Calculated properties

Task: estimate the PET-MAD-S 1.6 (machine-learned potential) result for Cs2La2SnPbF12 (P3, trigonal).
Answer: volume 18 Å³/atom

Q: What does PET-OMat-S (machine-learned potential) give for MoVC2 (P-3m1)?
A: The volume is 10 Å³/atom.

Task: estimate the DFT-PBEsol result for MgCuSb (P6_3mc, hexagonal).
Answer: volume 19 Å³/atom
In the lab, MgCuSb (F-43m) shows a volume of 19.55 Å³/atom (diffraction).

Q: What does DFT-PBEsol give for Ca2RhAl (R3m)?
A: The volume is 28 Å³/atom.

Task: estimate the DFT-r2SCAN result for Al4NPAs2 (I-42m, tetragonal).
Answer: volume 18 Å³/atom

Task: estimate the PET-MAD-S 1.6 (machine-learned potential) result for Y2RuIn3 (P6_3/mmc, hexagonal).
Answer: volume 22 Å³/atom

Task: estimate the DFT-PBEsol result for Cs3RbMg4P4 (I4mm).
Answer: volume 28 Å³/atom

Task: estimate the DFT-HSE06 result for PdTl2Br5Cl (I4mm, tetragonal).
Answer: volume 31 Å³/atom

Task: estimate the HISS result for HfTaCrN3 (C2/m) (remark: doubtful).
Answer: volume 11 Å³/atom

Task: estimate the MACE-MPA-0 (machine-learned potential) result for Ni6Co5Al (Immm, orthorhombic).
Answer: volume 11 Å³/atom

Q: What does r2SCAN+D3(BJ)-ATM give for Lu2BiO2 (I4/mmm)?
A: The volume is 19 Å³/atom.

Task: estimate the DFT-PBEsol result for AuHgS (C2/m, monoclinic).
Answer: volume 24 Å³/atom